First-principles data

- Cu2In2STeSe2 [#5]: DFT (LDA) ΔE_mix vs. C2 Cu2In2SSe3 and C2 Cu2In2STe3 4.067 meV/atom
- Ba3Y2S6 [#139]: DFT-r2SCAN density 3.870 g/cm3, mean distance to the closest neighbouring atom 2.733 Å, length of lattice vector a 5.173 Å, cell parameter along the c axis 25.08 Å, average distance from the Y site to its 5 nearest neighbors 2.619 Å
- Ag2GeCdCl6 [#146]: DFT-HSE06 cell volume per atom 24.8 A^3/atom
- NaInGeF6 [P312], on the lattice of NaInSnF6: DFT (LDA) theoretical min. direct gap 3.955 eV
- In4AlGaN6 [#6], -1% axial strain in the [100] direction: DFT-HSE06 cell volume per atom 13.7 A^3/atom
- BaLuO6Br [#149]: DFT-r2SCAN (remark: doubtful) hole effective mass (harmonic mean over directions) 4.472 mₑ
- tetragonal calcium tungsten oxide, at 3 GPa: DFT-HSE06 theoretical electronic band gap 5.81 eV
- Si5C4Ge [I-4m2]: DFT-r2SCAN DOS within ~0.2 eV of E_F 0.139 states/eV per atom
- AgSn2 [#225], (111) plane strained biaxially by +1.6%, remaining dimensions unchanged: DFT-HSE06 theoretical electronic band gap 0.00 eV
- ZrTiNi6 [#65]: vdW-DF3-opt2 DOS within ~0.4 eV of E_F 0.931 states/eV per atom
- Pb2MnTeO6 [#225]: vdW-DF2 (remark: not the ground state; doubtful) cell volume per atom 14.2 A^3/atom
- Pd3In [#221], -0.8% axial strain in the [110] direction: DFT-r2SCAN DOS within ~0.2 eV of E_F 0.728 states/eV per atom, average Fermi velocity 3.870 10⁵ m/s, strain energy 0.328 meV/atom, stress along the uniaxial loading direction (positive for tension) -0.919 GPa
- AlB2N3 [#156], +2% equibiaxial strain in (11-20): G0W0+BSE BSE refractive index at 589 nm 2.215
- Rb2AlF6 [#164]: DFT-r2SCAN incompressibility 32 GPa
- MgO [P42/mnm], -1.5% uniaxial strain along [110], other dimensions held: BLYP+D3 theoretical electronic band gap 3.50 eV; vs experimental value: unstrained MgO (rock salt, Fm-3m): band gap = 7.7 eV
- NbRu3Al2 [#65]: PET-OMat-S (machine-learned potential) frequency of the lowest Γ-point optical mode (negative values denote imaginary frequencies) 132.2 cm⁻¹
- ScCu4ZnAl2 [#123]: SG4 E_f -0.24 eV/atom
- AuZn4 [#71], at the lattice parameters of AuAg4: DFT-r2SCAN mean distance to the closest neighbouring atom 2.872 Å, average distance from the Zn site to its 12 nearest neighbors 2.903 Å
- KGaSnS4 [#82], -1.5% equibiaxial strain in (001): DFT-PBEsol cell volume per atom 27.5 A^3/atom
- ZrNiSi [P4/nmm]: MACE-MPA-0 (machine-learned potential) incompressibility 168 GPa
- Hf2ZrAl3 [#65]: HISS cell volume per atom 18.8 A^3/atom
- CuAgAl2C2O2Cl8 [#1], -0.75% axial strain in the [010] direction: rVV10 strain energy 0.125 meV/atom, stress along the uniaxial loading direction (positive for tension) -0.228 GPa
- Cu2InAlO4 [#12]: DFT-PBEsol m_e* 0.52 mₑ
- BiSBr (bismuth sulfide bromide) [#2]: HSE06+D3(BJ) cell volume per atom 26.4 A^3/atom; vs experimental value: BiSBr (Pnma): volume = 26.00 Å³/atom (diffraction)
- TiRhGa [#194]: DFT-PBEsol E_f -0.77 eV/atom
- La2CoNiSe6 [R-3]: DFT-r2SCAN length of lattice vector a 7.153 Å, cell parameter along the c axis 14.60 Å, density 6.695 g/cm3, mean distance to the closest neighbouring atom 2.561 Å, average nearest-neighbor distance around La (CN = 11) 3.248 Å
- Sc2TiGa [#123]: DFT-r2SCAN DOS within ~0.2 eV of E_F 0.923 states/eV per atom, average Fermi velocity 3.098 10⁵ m/s, direction-averaged Drude plasma frequency 3.813 eV, bare in-plane plasma frequency ω_p,ab 4.305 eV, Drude plasma energy ħω_p along the c axis 2.558 eV, direction-averaged ρλ 12.00 10⁻¹⁶ Ω m²
- La2AlGaO6 [#148]: MACE-MPA-0 (machine-learned potential) cell volume per atom 11.6 A^3/atom
- LaTi2Si2C [#123]: DFT-r2SCAN C33 235.7 GPa, C44 91.81 GPa, Hill-averaged Poisson ratio 0.209, v_L (polycrystal) 7.319 km s⁻¹, transverse sound velocity v_t of the polycrystalline aggregate 4.438 km s⁻¹, Debye temperature Θ_D from the average sound velocity 568.1 K
- Al4Pb [I4/m]: DFT (LDA) E_f 0.22 eV/atom
- BeCN2 [I-4m2]: DFT (LDA) C33 500.7 GPa, C44 4.45 GPa, Hill-averaged Poisson ratio 0.383
- CaZrN2 [R-3m], at 4.5 GPa: DFT-PBEsol cell volume per atom 12.7 A^3/atom